Computed values

GGA-PBEsol run on B-V2O5, +4.5% biaxial strain in the (010) plane finished: volume = 10.7 Å³/atom [experiment: unstrained V2O5 (Pmmn): volume 12.91 Å³/atom (diffraction)]
Stillinger-Weber (force field) run on ordered Hg0.6Zn0.4Se (No. 160) finished: volume = 25.8 Å³/atom